NaBi, (110) film, about 12 Å thick ({100} on the underlying cubic axes), with Li for the outermost Na / PW91 (remark: doubtful) / DOS near EF (about ±0.2 eV) 0.495 states/eV per atom
MgIn2S4 (I4_1/amd), Na-for-Mg substitution, site fraction 1/4 / DFT-PBE (remark: doubtful: the moment doesn't fit the electron count, so bands are partly filled on this k-mesh) / net spin magnetisation per cell 0.732 μ_B / maximum atom-resolved spin moment 0.061 μ_B
pyrite-type OsSe2 (001) surface, 5.9 Å thick layer / DFT (r2SCAN) (remark: doubtful: it includes the strain energy of another functional's geometry) / surface energy per unit area 1.21 J/m^2
ZrPtGe2 (100) surface (Pmn2_1), 4.1 Å thick layer / DFT (LDA) (remark: doubtful: it includes the strain energy of another functional's geometry) / surface energy per unit area 1.49 J/m^2
FeNiB2 (I-4m2), (100) surface, 4.4 Å film / DFT-PBE / DOS near EF (about ±0.2 eV) 0.603 states/eV per atom / near-EF spin polarization -33.70 % / maximum atom-resolved spin moment 1.966 μ_B
GeBi2Te4 (R-3m) / rev-vdW-DF2 / mean atomic volume 32.5 Å^3/atom; vs experimental value: volume = 29.61 Å³/atom (diffraction)
MnFePBr (Pmm2), free-standing 2D crystal, 3-layer stack / DFT (LDA) / magnetization M 1.00 μB/atom
TaW3S4Se4 (P3m1), neutral W vacancy (next to 6 S), 36-atom supercell / PBE+D3(BJ) / mean outward relaxation of the nearest neighbours around the defect 0.039 Å / largest displacement magnitude among host-lattice atoms 0.299 Å
ordered Mg0.5Zn0.5Se (11-20) surface (R3m), 12.2 Å thick layer / SevenNet-l3i5+D3(BJ) (machine-learned potential) / surface energy per unit area 0.62 J/m^2
AgGaTe2 (I-42d) / DFT (LDA) / calculated energy band gap 0.28 eV; vs experimental value: band gap = 1.32 eV (chalcopyrite, 298 K, direct)
HfTiO4 (C2/m), (100) surface, 6.1 Å film / B3LYP / EA 2.95 eV
HfTi2N3 (P-3m1) / DFT-PBEsol (remark: doubtful: the k-mesh, or the interpolation on it, may be too coarse) / DOS near EF (about ±0.4 eV) 0.377 states/eV per atom
Na3AgO (Pm-3m) / DFT-PBEsol / frequency of the highest optical mode at Γ in the computed cell 342.1 cm-1
FeCo2NiB2 (Cm), neutral Fe vacancy, relative to the pure elements, supercell of 36 atoms / DFT (r2SCAN) (remark: doubtful: it includes the strain energy of another functional's geometry) / E_f 1.45 eV
SnS2 (Fd-3m) / PET-OMat-S+D3(BJ) (machine-learned potential) / E_form -0.55 eV per atom; vs experimental value: SnS2 (P-3m1): formation enthalpy = -154 kJ/mol (298 K)
CuPt-type In0.5Al0.5P (11-20) surface, 6.1 Å thick layer / DFT-PBE / surface energy per unit area 0.73 J/m^2
ordered Zr0.5Ti0.5N (P4/mmm) / DFT-PBE / a 3.152 Å / unit-cell edge length c 4.436 Å / D_calc 6.294 g/cm³ / nearest-neighbor distance averaged over all atoms 2.218 Å / minimum interatomic distance 2.218 Å
1T-PtSe2, free-standing 2D crystal, layer number N = 1 / SCAN (remark: doubtful: it includes the strain energy of another functional's geometry) / E_form -0.50 eV per atom
TaTiAl8 (P2/m), Ga substituting for Al (site 1 of 4), 1 in 32 / PET-MAD-S 1.6 (machine-learned potential) / energy of substitution 0.16 eV
ordered Ge0.5Si0.5CrTe3 (R3), neutral Cr vacancy (site 1 of 2), relative to the pure elements, supercell of 30 atoms / MACE-MPA-0 (machine-learned potential) (remark: doubtful: it includes the strain energy of another functional's geometry) / E_f 1.89 eV
BO2N (Pmm2), free-standing 2D crystal, 2-layer stack / PBE+D4 (remark: doubtful) / work function 7.56 eV
ordered Ta0.5Nb0.5P (Cm) / PET-OMAD-S+D3(BJ) (machine-learned potential) / Hill-averaged shear modulus GH 109.5 GPa / Young's modulus E in the Hill approximation 278.8 GPa / Voigt-Reuss-Hill Poisson ratio ν_VRH 0.273
WMoN (P2/m) / DFT (r2SCAN) / DOS near EF (about ±0.2 eV) 0.525 states/eV per atom
ScGeBiTe4 (R3m), free-standing 2D crystal, layer number N = 1 / r2SCAN+rVV10 (remark: doubtful) / EA 3.72 eV